* Cd<sub>5</sub>S<sub>4</sub>Se (space group Cm, monoclinic), (010) plane strained biaxially by +2%: r2SCAN V/N 27 Å^3/atom
* α-SnCN<sub>2</sub>H<sub>5</sub>I<sub>3</sub> (space group Amm2, orthorhombic), uniaxial [010] strain of +1.5%: SevenNet-l3i5 (machine-learned potential) V/N 22 Å^3/atom [experimental value: unstrained SnCN2H5I3 (Amm2): volume = 21.13 Å³/atom (340 K, diffraction)]